| Formula | Space group | System | observed | Theory | Remark | Result |
|---|---|---|---|---|---|---|
| monoclinic HfTaSe$_{4}$ | No. 12 | 2D sheet, 4 layers thick | - | PBE+D3(BJ) | - | work function 4.82 eV |
| FeSi-type AuBe(001) | - | thickness t = 9.3 Å | - | PBEsol | - | mean distance to the nearest neighbour 2.381 Å; distance between the film's outermost nuclei 7.634 Å; shortest distance between two atoms 2.322 Å |
| Cu | Fm-3m | (111) surface, 12.6 Å film | work function = 4.95 eV (fcc, (111) face) | rSCAN | - | work function 4.97 eV |
| orthorhombic WMoSe$_{3}$Te | No. 26 | - | - | PBE+D3(BJ) | - | energy of formation -0.49 eV/atom |
| WVSe$_{4}$ | - | 2D sheet | - | r²SCAN | - | work function 5.55 eV |
| Hg | - | (001)-oriented slab, thickness ~8 Å, In replacing the outermost Hg atoms | - | PBE | - | work function 3.54 eV |
| zinc-blende AlN(110) | - | thickness t = 20.1 Å | AlN (P63mc): electron affinity = 1.9 eV | revPBE+D3(BJ) | - | electron affinity 2.63 eV |
| tetragonal Al$_{3}$PAs$_{2}$ | No. 119 | Va$_{Al}^{0}$ center (next to 4 As), 30 atoms per supercell, pure elements as reference | - | LDA | - | defect formation energy 4.31 eV |
| hexagonal Mn$_{2}$SeTe | No. 187 | Sb$_{Se}$ center, on 1 of 9 sublattice sites | - | PET-OMat-S (machine-learned potential) | - | substitution energy 0.75 eV |
| GeSiC2 | R3m | (11-20) surface, 6.4 Å film | - | PBE | - | surface energy 1.76 J/m2 |
| orthorhombic Mg$_{2}$ZnO$_{3}$(010) | No. 71 | thickness t = 4.3 Å | - | HSE06 | - | electron affinity 2.21 eV |
| tetragonal MoGaAs | No. 107 | - | - | r²SCAN | doubtful: it includes the strain energy of another functional's geometry | energy of formation -0.19 eV/atom |
| orthorhombic AuCuSn$_{2}$(001) | No. 58 | thickness t = 8.6 Å | - | PBEsol | - | surface energy 0.88 J/m2 |
| Hf3C2N | C2/m | - | - | PBE | - | density of states within about 0.4 eV of the Fermi level 0.184 states/eV per atom |
| CuPt-ordered Ga$_{2}$AsSb(11-20) | No. 160 | thickness t = 8.3 Å | - | LDA | - | electron affinity 4.24 eV |
| trigonal Te(0001) | No. 152 | thickness t = 18.0 Å | bulk Te (hexagonal, P3121): band gap = 0.33 eV | PBEsol | doubtful: the gap is so narrow that the bands may be crossed or inverted | theoretical smallest direct gap 0.399 eV |
| rhombohedral Ca$_{2}$Mg$_{3}$Si | No. 166 | - | - | revPBE | - | density of states within about 0.4 eV of the Fermi level 0.619 states/eV per atom |
| monoclinic Ti$_{3}$Te$_{4}$(001) | No. 12 | thickness t = 18.6 Å | - | PBE | - | density of states within about 0.2 eV of the Fermi level 0.923 states/eV per atom |
| monoclinic HfSnSe$_{2}$Te$_{2}$ | No. 6 | 2D sheet, 1-layer slab | - | r2SCAN+D3(BJ) | doubtful | work function 5.53 eV |
| GeSc2SeTe3 | Imm2 | (010) surface, 5.7 Å film | - | r²SCAN | - | electron affinity 4.06 eV |
| trigonal InAl$_{2}$P$_{2}$As | No. 156 | - | - | PET-OMat-S (machine-learned potential) | - | bulk modulus 67 GPa |
| Hf2SSe2Te | P3m1 | Sb substituting for Te, 1 in 4 | - | r2SCAN+D3(BJ)-ATM | - | density of states within about 0.4 eV of the Fermi level 0.168 states/eV per atom |
| trigonal Si$_{3}$CGe$_{2}$(11-20) | No. 156 | thickness t = 5.5 Å | - | PBEsol | - | density of states within about 0.2 eV of the Fermi level 0.402 states/eV per atom |
| alpha-Si$_{3}$N$_{4}$ | - | S$_{N}$ center (site 3 of 4), on 1 of 16 sublattice sites | - | PBEsol | - | net spin moment of the cell 1 μB; largest spin moment on one atom 0.091 μB |
| hexagonal TaC | No. 194 | Ta$_{i}^{0}$ center, 32-atom cell, C-rich growth conditions | - | PET-OMat-S (machine-learned potential) | - | defect formation energy 5.25 eV |
| trigonal ZrTe$_{2}$ | No. 164 | 2D sheet, 1-layer slab | - | PBE+D3(BJ) | - | cleavage energy 0.58 J/m2 |
| phase III KNO$_{3}$ | - | Na$_{K}$ center, on 1 of 7 sublattice sites | - | HSE06@PBE | - | theoretical widest gap near the Fermi level 5.093 eV; theoretical gap between filled and empty levels 5.093 eV |
| HfSeS | - | 2D sheet | - | PBE | - | electron affinity 5.01 eV |
| cubic Au(110) | No. 229 | thickness t = 4.7 Å | Au (fcc, (2x1) missing-row reconstructed surface, Fm-3m): work function = 5.39 eV ((110) face, Kelvin probe force microscopy) | PW91 | - | work function 5.33 eV |
| monoclinic ScAl$_{2}$In$_{3}$N$_{6}$ | No. 12 | - | - | PBEsol | - | lattice constant a 5.422 Å; lattice constant b 9.413 Å; lattice constant c 5.436 Å; density 6.688 g/cm³; mean distance to the nearest neighbour 2.147 Å; β of the conventional cell 109.3 ° |
| WMoN2 | P63/mmc | (11-20) surface, 5.6 Å film | - | LDA | - | theoretical band gap 0.00 eV |
| Pt$_{2}$S$_{3}$Te | - | 2D sheet | - | PBE | doubtful | ionization energy 4.99 eV |